Formula & Symmetry & Method & Remark & Result & measured \\
\hline
YBiRu2O7 & Imma & r²SCAN & - & site magnetic moment (max.) 1.11 μ_B; magnetic polarization J 0.00 T; FM stabilisation energy against the most favourable competing order -81 meV per magnetic atom & - \\
MnFe2B4 & Immm & r²SCAN & - & site magnetic moment (max.) 2.41 μ_B; magnetic polarization J 0.00 T; Fermi-level spin polarization magnitude 0.00 %; FM stabilisation energy against the most favourable competing order -34 meV per magnetic atom & - \\
MgMnO3 & R-3 & r2SCAN+rVV10 & - & site magnetic moment (max.) 2.49 μ_B; magnetic polarization J 0.00 T; FM stabilisation energy against the most favourable competing order -2 meV per magnetic atom & ordered moment 2.527 μB (for Mn, 3 K, powder neutron diffraction) \\
MnPt$_{11}$Ge$_{24}$ & P2/m & PBEsol & - & site magnetic moment (max.) 2.20 μ_B; magnetic polarization J 0.00 T; Fermi-level spin polarization magnitude 0.00 %; FM stabilisation energy against the most favourable competing order -4 meV per magnetic atom & - \\
Mg4Hg11MnSe16 & I-42m & r2SCAN+rVV10 & the magnetic order is undecided & site magnetic moment (max.) 4.28 μ_B; magnetic polarization J 0.07 T; FM stabilisation energy against the most favourable competing order -1 meV per magnetic atom & - \\
FeRhSb$_6$ & C2/m & r2SCAN+rVV10 & - & site magnetic moment (max.) 1.51 μ_B; magnetic polarization J 0.00 T; Fermi-level spin polarization magnitude 0.00 %; FM stabilisation energy against the most favourable competing order -23 meV per magnetic atom & - \\
IrMoO$_6$ & P2$_1$/c & r²SCAN & - & site magnetic moment (max.) 0.56 μ_B; magnetic polarization J 0.00 T; Fermi-level spin polarization magnitude 0.00 %; FM stabilisation energy against the most favourable competing order -61 meV per magnetic atom & - \\
SmMn$_6$Ge$_6$ & P6/mmm & r²SCAN & 4f moments left out & site magnetic moment (max.) 2.48 μ_B; magnetic polarization J 0.00 T; Fermi-level spin polarization magnitude 0.00 %; FM stabilisation energy against the most favourable competing order -16 meV per magnetic atom & - \\
Al$_2$IrO$_6$ & P321 & r²SCAN & - & site magnetic moment (max.) 1.06 μ_B; magnetic polarization J 0.00 T; FM stabilisation energy against the most favourable competing order -82 meV per magnetic atom & - \\
Cr7(PO4)6 & P-1 & r2SCAN+U & - & site magnetic moment (max.) 3.13 μ_B; magnetic polarization J 0.00 T; FM stabilisation energy against the most favourable competing order -18 meV per magnetic atom & - \\
CoOsAl2 & P4/mmm & r²SCAN & - & site magnetic moment (max.) 0.76 μ_B; magnetic polarization J 0.00 T; Fermi-level spin polarization magnitude 0.00 %; FM stabilisation energy against the most favourable competing order -23 meV per magnetic atom & - \\
CoPt3O6 & Cmmm & r2SCAN+U+rVV10 & - & site magnetic moment (max.) 2.65 μ_B; magnetic polarization J 0.00 T; FM stabilisation energy against the most favourable competing order -4 meV per magnetic atom & - \\